Computed values

CdSc2SeTe3 (P1) by vdW-DF2 → K0 19 GPa
TaKAs2 (I-42d), -0.8% biaxial strain in the (001) plane by r²SCAN → theoretical min. direct gap 0.924 eV
Hf2CN4 (P-3m1) by PET-OMat-S (machine-learned potential) → formation energy per atom -1.21 eV atom⁻¹
Ta4FeCo (I422) by HSE (remark: without LO-TO splitting) → highest-frequency Γ mode without LO–TO splitting 276 cm-1
Mg2GeSi (Amm2) by r²SCAN (remark: doubtful) → average band velocity magnitude at EF 7.430 10⁵ m/s
Ge2S3Se (P-3m1) by r²SCAN+D3(BJ) → theoretical band gap Eg 0.61 eV
TaNb4C2N3 (P-6m2) by r²SCAN+SOC → mean atomic volume 11.1 Å3/atom
Sc3SbTe2 (Immm) by r²SCAN → density of electronic states g(E) within roughly 0.2 eV on either side of the Fermi level 0.618 states/eV per atom
WTaSe2Te2 (P3m1), -0.5% biaxial strain in the (0001) plane by r²SCAN+rVV10 → strain perpendicular to the (0001) plane 0.178 %
Sc2PBi (P63/mmc), +0.5% biaxial strain in the (11-20) plane by r²SCAN+SOC → density of electronic states g(E) within roughly 0.2 eV on either side of the Fermi level 0.470 states/eV per atom, strain energy per atom 0.517 meV per atom, mean in-plane stress (negative in compression) 0.641 GPa
In2CuSbSe2 (I-4m2) by r²SCAN → lowest zone-centre optic mode frequency (negative when imaginary) 36.76 cm-1
BiPO2F6 (P-1), on the lattice of SbPO2F6 by rVV10 → lowest zone-centre optic mode frequency (negative when imaginary) 30.05 cm-1
PbHgCu2Te4 (I-42m) by rev-vdW-DF2 → mean atomic volume 31.4 Å3/atom
Pt2Mo5W (P-4m2) by r²SCAN (remark: doubtful) → density of electronic states g(E) within roughly 0.2 eV on either side of the Fermi level 1.000 states/eV per atom
FeP2 (I4/mcm) by PET-OMat-S (machine-learned potential) → lowest zone-centre optic mode frequency (negative when imaginary) 169.9 cm-1
Sr2SeTe (R-3m) by HSEsol → theoretical min. direct gap 3.082 eV
YRhF6 (R-3) by DSH → theoretical band gap Eg 8.58 eV
Cd2RbBO3Cl2 (R32) by HISS → K0 25 GPa
AlIr (P4/mmm) by HSE12s → density of electronic states g(E) within roughly 0.4 eV on either side of the Fermi level 0.227 states/eV per atom
bcc niobium by r²SCAN → K0 174 GPa; vs observed: bulk modulus = 170.3 GPa (bcc, polycrystal, 298 K)
Pd3Co (Pm-3m) by r²SCAN+rVV10 → magnetic moment 0.80 μ_B/atom; vs observed: Pd3Co (alloy, Fm-3m): saturation moment per atom = 0.85 μB (magnetic induction)
cadmium selenide (Fm-3m), -1% biaxial strain in the (001) plane by HSE12 → lowest zone-centre optic mode frequency (negative when imaginary) 65.96 cm-1
Na2AsPS4 (P1) by DFT-LDA (remark: doubtful) → mh* (harmonic average over directions) 0.714 m0
RhAgRb2H6 (P-3m1) by HSE12s → theoretical min. direct gap 3.441 eV
Ba2SeH2 (I4/mmm), -0.5% biaxial strain in the (100) plane by PET-OMat-S+D3(BJ) (machine-learned potential) → lowest zone-centre optic mode frequency (negative when imaginary) 68.42 cm-1
ScSbSe (P4/nmm) by GGA-PBEsol → K0 62 GPa
K2SICl3Br2 (Fmm2) by DFT-LDA → formation energy per atom -1.19 eV atom⁻¹
Cu4RhFe (Amm2) by GGA-PBEsol → lowest zone-centre optic mode frequency (negative when imaginary) 112.0 cm-1
AlHgSBr (P3m1), on the lattice of HgAlSCl by rVV10 → lowest zone-centre optic mode frequency (negative when imaginary) 24.68 cm-1
Pt3Hf2 (I4/mmm) by GGA-PBEsol → density of electronic states g(E) within roughly 0.2 eV on either side of the Fermi level 0.443 states/eV per atom
Co4P4Se3S (R3) by GGA-PBEsol (remark: doubtful) → average electronic part of the relative permittivity 23.06, long-wavelength index of refraction (isotropic average) 4.802
Cd2Ca7SrBa2 (I4mm) by r²SCAN → density of electronic states g(E) within roughly 0.4 eV on either side of the Fermi level 1.052 states/eV per atom